First-principles data

Compound	Space group	System	Method	Remark	Result	observed
BrIPb	Pnma, orthorhombic	-	GGA-PBE	-	E_f -0.8 eV per atom	-
B6Ba2O11	Pm, monoclinic	-	r²SCAN	-	calculated density 4.15 g/cc; cohesion energy 6.60 eV per atom	-
Na3CrCl5	Cmmm	-	r2SCAN+U+rVV10	-	calculated minimum direct band gap 1.97 eV	-
O6Os2Ra	P-1, triclinic	-	HSE	-	highest magnetic moment on any atom 1.20 μ_B; volume magnetization μ0M 0.00 T	-
CsH2K	P-3m1, trigonal	-	r2SCAN+rVV10	-	magnetic moment per atom 0.0 μB per atom	-
H6MgZr2	R-3m, rhombohedral	-	r²SCAN	-	calculated density 4.36 g/cc; decomposition energy ΔEd (compound minus competing phases) -17 meV/atom; cohesion energy 3.54 eV per atom; N(EF) 0.12 per eV per atom	-
GaIr2Lu	Cmcm, orthorhombic	-	r²SCAN	-	shear modulus 54 GPa; Young's modulus E 146 GPa	-
O3U	P-1, triclinic	-	r2SCAN+rVV10	-	decomposition energy ΔEd (compound minus competing phases) 69 meV/atom	-
Fe2Co3	R-3m	-	r²SCAN	-	volume 11 Å3/atom	-
Cs2PoTeO6	Fm-3m	-	r2SCAN+rVV10	-	volume 15 Å3/atom	-
Bi2Pd15Tl3	P4/mmm, tetragonal	-	r²SCAN	-	volume 17 Å3/atom	-
CaTiF5	C2/c	-	r2SCAN+U	-	E_f -3.9 eV per atom	-
CI2Sc2	Ibam, orthorhombic	-	r2SCAN+rVV10	-	magnetic moment per atom 0.0 μB per atom	-
cassiterite (O2Sn)	-	-	G0W0 with the Wannier-Mott model (from r2SCAN)	with the binding by the Wannier-Mott model	calculated G0W0+BSE optical gap 3.26 eV	band gap 3.8 eV (rutile, powder, UV-vis-NIR diffuse reflectance)
SrFeO2F	P4/mmm	-	r2SCAN+U	-	highest magnetic moment on any atom 3.90 μ_B; volume magnetization μ0M 0.00 T; energy by which FM order is favored over the best competing order -263.7 meV per magnetic atom	-
Fe5Lu3O12	Ia-3d, cubic	-	r2SCAN+U	-	shear modulus 77 GPa; Young's modulus E 201 GPa	-
F3OPa	R32, rhombohedral	-	r2SCAN+rVV10	-	calculated density 4.50 g/cc; decomposition energy ΔEd (compound minus competing phases) 132 meV/atom; cohesion energy 6.33 eV per atom	-
Hg2Li10O7	Fmm2, orthorhombic	-	r²SCAN	-	volume 10 Å3/atom	-
GaLi3P2	Cmce, orthorhombic	gap: HSE06, wavelength: 589, thickness: 500	r2SCAN+rVV10	-	calculated Kane parameter Ep for the transition across the lowest direct bandgap 0.00 eV	-
CdF5Rb3	P4/mmm, tetragonal	-	HSE	-	calculated minimum direct band gap 6.55 eV	-
Br2MoO2	Cc, monoclinic	-	vdW-DF3-opt2	-	volume 22 Å3/atom	-
Ba2OS	Pnma	-	r²SCAN	-	calculated density 4.85 g/cc; cohesion energy 5.03 eV per atom	-
zinc-blende MgS	-	-	r²SCAN	-	calculated density 2.07 g/cc; decomposition energy ΔEd (compound minus competing phases) 29 meV/atom; cohesion energy 3.97 eV per atom	MgS (Fm-3m): density 2.7 g/cm³, cohesive energy 4.04 eV per atom (with the zero-point energy taken out)
MgNiSi	Pnma, orthorhombic	-	r²SCAN	-	shear modulus 61 GPa; Young's modulus E 156 GPa	-